Calculated properties

* PtInSn (No. 216): r²SCAN shear modulus 32 GPa, Young's modulus 86 GPa
* V2NiPt5 (No. 123): r²SCAN largest atomic moment 1.90 μB, magnetisation 0.24 T, size of the spin polarisation at Fermi level 85 %, lead of parallel spins over the best other order 29 meV per magnetic atom
* SrCaZr10Bi2N5 (Imm2): r²SCAN formation energy -1.27 eV per atom
* ordered NaTa0.5Nb0.5O2 (No. 51): HSE06 with spin-orbit coupling excess of the least direct gap over the band gap by HSE06 with spin-orbit coupling 0.09 eV, narrowing of HSE06's band gap by spin-orbit coupling 0.03 eV
* Hg4Zn3BeSe8 (P-4): r2SCAN+rVV10 shear modulus 22 GPa, Young's modulus 59 GPa
* Ba2Sr4Hf3O10S2 (Cmce): DD-r2SCANH with spin-orbit coupling calculated band gap 4.79 eV
* BiGeSe2I (No. 186): r2SCAN+D4 shear modulus 15 GPa, Young's modulus 38 GPa
* 1T-NbS2 (P-3m1): r2SCAN+D4 shear modulus 30 GPa, Young's modulus 73 GPa
* Ca6In2O (No. 225): r²SCAN (remark: the magnetic order is undecided) magnetic moment 0.20 μB per atom
* Al2WN4 (I-4): r2SCAN+rVV10 density 5.50 g/cm³, cohesive energy 5.96 eV/atom
* Y2O3 (No. 167), (01-12) facet: r²SCAN adsorption energy of whole H2 in r2SCAN -0.16 eV
* Ag3Au6Zn (P21/m), (11-3) surface: r²SCAN work function 4.85 eV
* FeSi (No. 12), (401) facet: r²SCAN work function 4.20 eV
* ordered CaSn0.5Ge0.5Te2 (No. 166), (0001) facet: r²SCAN surface energy 0.26 J/m²
* CuAl3PN5 (No. 4): r²SCAN density 4.05 g/cm³, energy above competing phases 16 meV/atom, cohesive energy 5.32 eV/atom
* Ni2PtSe4 (No. 166): r²SCAN shear modulus 20 GPa, Young's modulus 53 GPa
* CuO (P42/mmc): r2SCAN+U+rVV10 volume 10.7 Å³ per atom; vs experiment: CuO (C2/c): volume 10.11 Å³/atom (diffraction)
* ordered Cd0.25Zn0.75In0.5Al0.5AsS (No. 1): LDA bulk modulus 71 GPa
* NaAu3Hf2O6 (No. 12), (13-1) facet: r²SCAN surface energy 0.86 J/m²
* Be2GaVN4 (No. 121): r²SCAN shear modulus 114 GPa, Young's modulus 287 GPa
* KYZnTe3 (No. 63): DD-r2SCANH with spin-orbit coupling excess of the least direct gap over the band gap by DD-r2SCANH 0.06 eV
* SrZrW2N6 (No. 15): HSE volume 14.6 Å³ per atom
* Ta9N4 (No. 166), (01-12) facet: r²SCAN surface energy 2.96 J/m²
* Fe4Pt5 (No. 139): r²SCAN formation energy -0.25 eV per atom